compound & symmetry & case & measured & functional & remark & result \\
\hline
tetragonal scandium niobium arsenide (Sc$_2$NbAs$_3$) & I4/mmm & - & - & PET-OMat-S (machine-learned potential) & - & shear modulus (VRH average) 49.36 GPa; Young's modulus E in the Hill approximation 127.3 GPa; single-crystal elastic constant C11 167.3 GPa; single-crystal elastic constant C12 106.1 GPa; single-crystal elastic constant C13 32.45 GPa; single-crystal elastic constant C33 229.7 GPa \\
trigonal lithium lanthanum arsenide (Li$_3$LaAs$_2$) & P-3m1 & - & - & WC & - & 50th-percentile optical transition energy 2.753 eV \\
trigonal CoNi$_3$Ag$_2$ intermetallic & P3m1 & - & - & EAM (force field) & - & single-crystal elastic constant C44 36.14 GPa; Poisson's ratio (Hill) 0.352; isotropic aggregate V$_P$ 4.349 km s⁻¹; polycrystalline transverse sound velocity 2.080 km s⁻¹; Debye temperature from elastic constants 293.4 K \\
LiCN & Pnma & +1.2% shear strain between [001] and [010] & - & TM & doubtful & direction-averaged hole mass m$_h$ (harmonic mean) 5.245 m₀ \\
triclinic Sc$_2$Si$_4$O$_{11}$ & P-1 & - & - & r2SCAN+rVV10 & - & electron band mass 1.41 m₀ \\
monoclinic WSSe & Pm & under uniaxial strain of +2.25% in the [001] direction & - & GFN1-xTB (tight binding) & doubtful: it relaxed to a cell whose proportions differ from the given one's by over 8% & volume 18 Å^3/atom \\
rhombohedral BaCaPBr & R-3m & - & - & SevenNet-0 (machine-learned potential) & - & shear modulus (VRH average) 10.99 GPa; Young's modulus E in the Hill approximation 28.83 GPa; single-crystal elastic constant C11 42.97 GPa; single-crystal elastic constant C12 25.16 GPa; single-crystal elastic constant C13 19.46 GPa; single-crystal elastic constant C33 26.71 GPa \\
rhombohedral Lu$_2$Fe$_{17}$ intermetallic & R-3m & - & Lu2Fe17 (P63/mmc): saturation moment per atom 1.83 μB & BEEF-vdW & - & magnetization M 1.8 μB per atom \\
Ni2CrTaO6 & R3 & - & - & PBEsol & doubtful & electron band mass 2.97 m₀ \\
hexagonal LaYNi$_4$Ga$_2$ intermetallic & P-6m2 & - & - & r²SCAN & - & formation energy -0.5 eV atom⁻¹ \\
trigonal ordered Cd$_{0.75}$Zn$_{0.25}$S$_{0.25}$Se$_{0.75}$ & P3m1 & - & - & PET-MAD-S 1.6 (machine-learned potential) & - & shear modulus (VRH average) 17.08 GPa; Young's modulus E in the Hill approximation 46.22 GPa; single-crystal elastic constant C11 72.54 GPa; single-crystal elastic constant C12 41.11 GPa; single-crystal elastic constant C13 37.59 GPa; single-crystal elastic constant C33 96.42 GPa \\
tetragonal MnCo$_2$In$_3$ intermetallic & P4/mmm & - & - & HISS & doubtful: it relaxed to a cell whose proportions differ from the given one's by over 8% & computed band gap E$_g$ 0.0 eV \\
cubic La1 Li2 O6 Ru1 & No. 225 & - & - & BEEF-vdW & - & lowest optical-branch frequency at the BZ center (negative for an imaginary mode) -176.3 cm⁻¹ \\
Co5Ni3Pt2 & Amm2 & +6.75% shear strain between [010] and [001] & - & HSEsol & - & magnetization M 1.3 μB per atom \\
trigonal lead tin zinc telluride (PbSnZn$_2$Te$_4$) & P3m1 & - & - & HSE12 & - & electron band mass 0.50 m₀ \\
γ-trilithium phosphate & - & - & a = 10.53, b = 6.12, c = 4.93 Å (diffraction, on the paper's own axes), density 2.45 g/cm³ (orthorhombic (S1_2)) & r²SCAN & - & unit cell dimension a 10.44 Å; lattice parameter b 6.092 Å; c 4.906 Å; density 2.464 g cm⁻³; mean NN distance 1.684 Å \\
Ba4SbAsBr2 & I-4m2 & - & - & PBEsol & - & shear modulus (VRH average) 15.89 GPa; Young's modulus E in the Hill approximation 39.78 GPa; single-crystal elastic constant C11 75.38 GPa; single-crystal elastic constant C12 8.38 GPa; single-crystal elastic constant C13 8.54 GPa \\
orthorhombic Y$_2$Ru$_3$RhB$_4$C$_2$ & C222 & - & - & r²SCAN & doubtful: the average over energy may be far from the value at the Fermi level itself, and can even change the other way & density of states within about 0.4 eV of the Fermi energy 0.656 states/eV per atom \\
tetragonal SbGaO$_2$S & P4mm & - & - & HSE06 & - & computed band gap E$_g$ 1.8 eV \\
triclinic W$_2$MoSe$_3$STe$_2$ & P1 & Cm chemical order, 17% hetero-pairs & - & rev-vdW-DF2 & - & volume 22 Å^3/atom \\
hexagonal WV$_2$S$_4$Se$_2$ & P-6m2 & with the lattice vectors of WTa$_2$S$_4$Se$_2$ & - & r2SCAN+D3(BJ) & - & magnetization M 0.2 μB per atom \\
tetragonal NbSiSe & P4/nmm & - & - & HSE06+D3(BJ) & - & computed band gap E$_g$ 0.0 eV \\
WO3 & P-421m & -2.4% uniaxial strain along [001], other dimensions held & unstrained WO3 (P21/c): band gap 2.6 eV (bulk) & M06-SX & - & computed band gap E$_g$ 3.2 eV \\
tetragonal sodium nickel oxide (Na$_3$NiO$_2$) & P4$_2$/mnm & ferromagnetic & - & HSE06 & doubtful: it includes the strain energy of another functional's geometry & formation energy -1.2 eV atom⁻¹ \\
orthorhombic W$_2$CoPt intermetallic & Pmmm & with the lattice vectors of W$_2$IrPt & - & r²SCAN & - & magnetization M 0.3 μB per atom \\
monoclinic Na$_2$CN$_2$ (sodium cyanamide) & C2/m & (001) in-plane biaxial strain of +2%, no out-of-plane cell relaxation & - & HSE06 & doubtful & direction-averaged hole mass m$_h$ (harmonic mean) 2.056 m₀ \\
TaW3Cu2 & Cmmm & - & - & HISS & - & volume 15 Å^3/atom \\
CaYB2S6 & R-3 & - & - & r²SCAN & - & volume 23 Å^3/atom \\
AlB2P3 & P63mc & - & - & r²SCAN & - & volume 14 Å^3/atom \\
cubic Ti$_3$Sn intermetallic & Pm-3m & applied [110]–[001] shear of +1.12% & - & HSE06 & - & computed band gap E$_g$ 0.0 eV \\
rhombohedral Zr$_3$Se$_5$Te & R3 & (0001) in-plane biaxial strain of -4.5%, no out-of-plane cell relaxation & - & TM & - & density of states within about 0.2 eV of the Fermi energy 0.172 states/eV per atom \\
orthorhombic B$_7$N$_3$P$_3$As & Imm2 & under uniaxial strain of +1.6% in the [001] direction & - & PBEsol & - & volume 9 Å^3/atom \\